Computed values

At the PET-OMat-S (machine-learned potential) level, HfNbC (No. 69) shows a volume of 13.9 Å³/atom.
At the vdW-DF3-opt2 level, ordered RbAgSe$_{0.5}$Te$_{0.5}$ (No. 187) (biaxially strained by -2% in the (10-10) plane) shows a volume of 30.7 Å³/atom.
According to PET-OMat-S (machine-learned potential), RuGa$_2$ (No. 70) (P = 9 GPa) has a volume of 13.7 Å³/atom.
At the r2SCAN level, C15 LaNi$_2$ (No. 227) shows a volume of 16.3 Å³/atom. When it is measured, the volume is 16.80 Å³/atom (diffraction).
According to HSE06, La$_2$ZnGe (No. 225) has a volume of 26.3 Å³/atom.
According to LDA, Y3LuAl4 (Im-3m) has a volume of 21.6 Å³/atom.
According to GFN1-xTB (tight binding), ordered Sn$_{0.5}$Ge$_{0.5}$ (No. 156) has a volume of 28.3 Å³/atom.
At the PET-OMat-S (machine-learned potential) level, Nb$_5$Cr (No. 65) (P = 5 GPa) shows a volume of 16.8 Å³/atom.
At the MS0 level, Sr$_2$LuAsO$_6$ (No. 12) shows a volume of 12.8 Å³/atom.
At the LDA level, Cu$_2$ZnCl$_4$ (No. 111) shows a volume of 19.7 Å³/atom.
According to PBEsol, CsICl$_2$ (No. 166) has a volume of 34.4 Å³/atom. As measured, it has a volume of 35.27 Å³/atom (diffraction).
According to MACE-MPA-0 (machine-learned potential), trirutile ZnTa$_2$O$_6$ (+3% strain applied along the [001] axis) has a volume of 12.0 Å³/atom. Measurements on unstrained ZnTa2O6 (Pbcn) find a volume of 11.32 Å³/atom (diffraction).
According to PET-MAD-S 1.6 (machine-learned potential), VNbWC3 (I4mm) (+1% uniaxial strain along [100]) has a volume of 10.3 Å³/atom.
At the r2SCANh level, Fr$_2$Ga$_2$As$_2$O (No. 12) shows a volume of 27.6 Å³/atom.
According to HSE06, PtRh$_2$Zn (No. 65) has a volume of 13.9 Å³/atom.
According to LDA, Pb4GeS3Se2 (I4mm) has a volume of 24.6 Å³/atom.
According to HSE06, Cd2PdCuP2 (P-6m2) has a volume of 17.6 Å³/atom.
According to SevenNet-l3i5 (machine-learned potential), ordered Sc$_{0.2}$In$_{0.6}$Al$_{0.2}$N (No. 160) (+1% strain applied along the [1-100] axis) has a volume of 14.8 Å³/atom.
According to mBEEF, NaZnAs (P-6m2) has a volume of 22.4 Å³/atom.
According to MS-PBEl, Mn2CoGa (F-43m) has a volume of 12.8 Å³/atom.
At the PBEsol level, ordered YSc$_{0.5}$In$_{0.5}$N$_2$ (No. 25) (-2.4% strain applied along the [001] axis) shows a volume of 12.9 Å³/atom.
At the SevenNet-0 (machine-learned potential) level, ordered Sc$_3$Si$_{0.5}$Ge$_{0.5}$C (No. 225) (biaxially strained by -1.6% in the (001) plane) shows a volume of 16.8 Å³/atom.
At the PET-OMAD-S (machine-learned potential) level, Nb (Fddd) shows a volume of 17.8 Å³/atom. As measured, Nb (Im-3m) has a volume of 18.07 Å³/atom (diffraction).
At the PBEsol level, ordered Hg$_{0.25}$Zn$_{0.75}$S$_{0.5}$Se$_{0.5}$ (No. 156) shows a volume of 22.2 Å³/atom.